First-principles data

Ag₂TaNbO₆ in R3̄, [0001] axis strained uniaxially by -1% by optB88-vdW => electron effective mass m* 0.46 mₑ
ZrSe₂, freestanding sheet, +6% in-plane uniaxial strain perpendicular to the shortest lattice vector, other dimensions fixed by PBE => conduction band minimum below the vacuum level 5.09 eV
Ca5Fe2As6 in Pbam by PBE => V/N 23.7 A^3/atom
ordered Ge₀.₅Si₀.₅O₂ in Cmmm by r2SCAN => V/N 8.5 A^3/atom
Ti3VB4 in Pm by AM05 => density of electronic states g(E) within roughly 0.2 eV on either side of the Fermi level 0.491 states/eV per atom
Zn₃P₂ in Ia3̄ by r2SCAN => a-axis lattice constant 11.34 Å, mass per unit volume 4.702 g/cm^3, mean NN distance 2.356 Å, d_min(Zn–first shell) 2.345 Å, longest Zn bond length in the first coordination shell 2.672 Å [expt.: Zn3P2 (tetragonal, P42/nmc): density 4.55 g/cm³ (286 K)]
Cd2ZnCl6 in C2/m by PBE+D3(BJ) => a-axis lattice constant 11.90 Å, unit-cell edge length b 3.751 Å, c lattice constant 10.44 Å, mass per unit volume 3.890 g/cm^3, mean NN distance 2.552 Å, lattice angle β of the conventional cell 112.9 degrees
ZnMnSeTe in R-3m, spins ferromagnetic by r2SCAN => magnetization M 1.05 μB/atom
ordered Sc₀.₅Al₀.₅N in Cm, biaxial ε_∥ = -1.5%, (010) plane by SCAN => hole effective mass (harmonic mean over directions) 2.696 mₑ
Ge₂SiC in P6̄m2, at 1.5 gigapascals by GFN1-xTB (tight binding) (remark: without LO-TO splitting) => highest optical phonon frequency at Γ 558 cm^-1
Heusler LiAg2In in Fm-3m by PBEsol => bulk modulus 77 GPa
Ag₄CuAuIn₂ in Pmm2 by vdW-DF-C09 => density of electronic states g(E) within roughly 0.2 eV on either side of the Fermi level 0.305 states/eV per atom
Li₂HgGeO₄ in C222₁ by SevenNet-0+D3(BJ) (machine-learned potential) => minimum optical phonon frequency ω_min at the Γ point (imaginary modes negative) 22.26 cm^-1
rock-salt CdTe by RPBE => formation enthalpy -0.29 eV atom⁻¹ [expt.: CdTe (F-43m): formation enthalpy -23.5 kcal/mol (298 K)]
InB₇N₈ in Cmm2, at 2 gigapascals by LDA (remark: doubtful) => hole effective mass (harmonic mean over directions) 0.701 mₑ
TiSiO₄ in F222 by PBE => formation enthalpy -2.91 eV atom⁻¹
Ta₅Ge₃ in I4/mcm by PBE => V/N 16.8 A^3/atom
RbBe₂BO₃F₂ in R32 by PBE => calculated band-gap energy 5.94 eV [expt.: optical gap 7.75 eV (UV absorption edge)]
Fe₆CoPt in P4/mmm, biaxial ε_∥ = -0.5%, (001) plane by PBEsol => out-of-plane strain normal to (001) 0.668 %
SnS2, sheet, +2% uniaxial strain along a shortest lattice vector by r2SCAN+D3(BJ) (remark: without LO-TO splitting) => highest optical phonon frequency at Γ 358 cm^-1
Cd2SeTe in R3m by PET-MAD-S 1.6+D3(BJ) (machine-learned potential) => V/N 31.4 A^3/atom
W₂GeSiO₈ in Cmmm by MACE-MPA-0 (machine-learned potential) => bulk modulus 208 GPa
Ni8PI in P-4 by LDA (remark: doubtful: it includes the strain energy of another functional's geometry) => formation enthalpy 0.09 eV atom⁻¹
lonsdaleite (C) in P6₃/mmc by PBEsol => stiffness matrix element C13 18.19 GPa, stiffness matrix element C33 1334 GPa, stiffness matrix element C44 463.1 GPa, Poisson's ratio from the Hill-averaged bulk and shear moduli 0.075, empirical-model Hv 80.54 GPa, v_L (polycrystal) 18.10 km s⁻¹ [expt.: C (diamond, Fd-3m): Poisson's ratio 0.07 (indenter), Vickers hardness 7000 kgf/mm², longitudinal speed of sound 18 km/s (293 K)]